First-principles data

| formula | space group | case | theory | remark | volume [Å³ per atom] | experiment |
|---|---|---|---|---|---|---|
| monoclinic Al1 As2 In2 N1 | Cm | - | DFT (PBEsol) | - | 21.3 | - |
| orthorhombic S1 Zr2 | Cmcm | - | r2SCAN meta-GGA | - | 20.4 | - |
| monoclinic Ge2 Hf1 O8 Sn1 | P2/m | - | PET-OMat-S (machine-learned potential) | - | 11.2 | - |
| monoclinic tellurium(IV) oxide | C2 | - | r2SCAN meta-GGA | doubtful: it relaxed to a cell whose proportions differ from the given one's by over 8% | 15.7 | TeO2 (P41212): volume = 14.66 Å³/atom (diffraction) |
| trigonal C6 Mo1 Si5 | P3m1 | - | r2SCAN meta-GGA | - | 10.8 | - |
| rhombohedral N2 O2 Pt1 | R-3m | biaxially strained by +3% in the (0001) plane | r2SCAN+D3(BJ) | - | 13.9 | - |
| orthorhombic Bi1 Mo1 N3 | Cmcm | - | HSE06 hybrid DFT | - | 14.5 | - |
| trigonal Al2 C4 Nb5 Ti1 | P3m1 | - | r2SCAN+rVV10 | - | 13.3 | - |
| orthorhombic Ba1 Y1 Zn4 | Immm | - | HSE06 hybrid DFT | doubtful: it relaxed to a cell whose proportions differ from the given one's by over 8% | 24.4 | - |
| tetragonal cuprous tetrachloroaluminate | I-4 | - | DFT (PBEsol) | - | 24.6 | CuAlCl4 (Pna21): volume = 25.06 Å³/atom (293 K, diffraction) |
| Rb2Mg2PSb | P4mm | - | r2SCAN meta-GGA | - | 30.4 | - |
| tetragonal Ge1 Se1 Sn1 Te1 | P4mm | under an applied pressure of 1.5 GPa | HSE06 hybrid DFT | doubtful: the cell's symmetry or starting geometry may have kept it from a lower structure | 27.2 | - |